HfNbTi2Si4 [Pmmm, No. 47]; MACE-MPA-0 (machine-learned potential); cell volume per atom: 15.7 Å³/atom
Ga3P2As [P3m1, No. 156]; DFT (PBE); cell volume per atom: 22.2 Å³/atom
hcp Au [P63/mmc], +0.8% biaxial strain in the (11-20) plane; PET-OMat-S (machine-learned potential); cell volume per atom: 18.0 Å³/atom [lab value: unstrained Au (P63/mmc): volume 17.77 Å³/atom (diffraction)]
Ag3IBr2 [P-3m1, No. 164]; RPBE; cell volume per atom: 28.6 Å³/atom
ordered Hf0.5Ti0.5S2 [P-3m1, No. 164], +1.2% uniaxial strain along [0001]; r2SCAN+rVV10; cell volume per atom: 21.0 Å³/atom
ordered Cd0.5Hg0.5S0.5Te0.5 [Pmm2, No. 25]; PET-MAD-S 1.6 (machine-learned potential); cell volume per atom: 30.2 Å³/atom
ordered Sn0.25Si0.25Ge0.5 [P2, No. 3]; DFT (PBE); cell volume per atom: 21.0 Å³/atom
PbSnHf2O6 [P4/mmm, No. 123], at 3 GPa; PET-OMAD-S (machine-learned potential); cell volume per atom: 13.6 Å³/atom
ordered Al0.5Ga1.5O3 [Pm, No. 6]; DFT (PBEsol); cell volume per atom: 10.0 Å³/atom
AgMo3 [Cmmm]; SevenNet-l3i5 (machine-learned potential); cell volume per atom: 16.3 Å³/atom
LiMg2Ag [Fm-3m], +1.5% uniaxial strain along [111]; DFT (PBE); cell volume per atom: 18.8 Å³/atom
SbVSe4 [P-6m2, No. 187]; PBE+D3(BJ); cell volume per atom: 22.3 Å³/atom